Calculated properties

In experiments on CO2 (Pa-3), the volume is 14.82 Å³/atom (150 K, diffraction). HSE06+D3 predicts that carbon dioxide in No. 205 has a volume per atom of 15.3 Å³/atom.
rev-vdW-DF2 predicts that Hf3SSe3Te2 in Cm (-1.5% uniaxial strain along [010]) has a volume per atom of 26.1 Å³/atom.
When WS2 (R3m) is measured, the volume is 17.74 Å³/atom (diffraction). GFN1-xTB (tight binding) predicts that rhombohedral tungsten disulphide (remark: doubtful: it relaxed to a cell whose proportions differ from the given one's by over 8%) has a volume per atom of 16.9 Å³/atom.
LDA gives ZrNiZnSi2 in No. 119 a volume per atom of 13.9 Å³/atom.
r²SCAN predicts that Ba2HfSnS6 in No. 31 has a volume per atom of 25.8 Å³/atom.
Measurements on C10H10F6IN2P (C2/m) find a volume of 12.15 Å³/atom (100 K, diffraction). rVV10 predicts that C10H10F6IN2P in No. 12 has a volume per atom of 11.8 Å³/atom.
SevenNet-l3i5 (machine-learned potential) predicts that CaCuFeGe2 in No. 119 (-1.2% (001) biaxial strain) (remark: not the ground state) has a volume per atom of 17.1 Å³/atom.
r²SCAN predicts that Ru2Co3Si10 in No. 166 (P = 5 GPa) has a volume per atom of 13.1 Å³/atom.
PBEsol gives Rh2RuAl4 in No. 160 (+2% (0001) biaxial strain) a volume per atom of 14.8 Å³/atom.
r²SCAN gives VB3 in R-3m (-1.6% uniaxial strain along [1-100]) a volume per atom of 7.7 Å³/atom.
As measured, S (Fddd) at ambient pressure has a volume of 25.32 Å³/atom (diffraction). r2SCAN+D3(BJ) gives S in Cmcm (at 4.5 GPa) a volume per atom of 20.1 Å³/atom.
PBEsol predicts that TaCo8 in I4/mmm (spins ferromagnetic) has a volume per atom of 11.0 Å³/atom.
When C6HBr2N3O6 (C2) at ambient pressure is measured, the volume is 14.61 Å³/atom (296 K, diffraction). r2SCAN+D3(BJ) predicts that C6HBr2N3O6 in C2 (at 1.5 GPa) has a volume per atom of 12.8 Å³/atom.
PBEsol predicts that LaRuMnSi2 in C2 has a volume per atom of 17.0 Å³/atom.
r²SCAN predicts that TaCo in No. 63 has a volume per atom of 14.1 Å³/atom.
PBEsol gives Zr2TiV6Mn3 in No. 71 (+1% strain applied along the [001] axis) a volume per atom of 13.8 Å³/atom.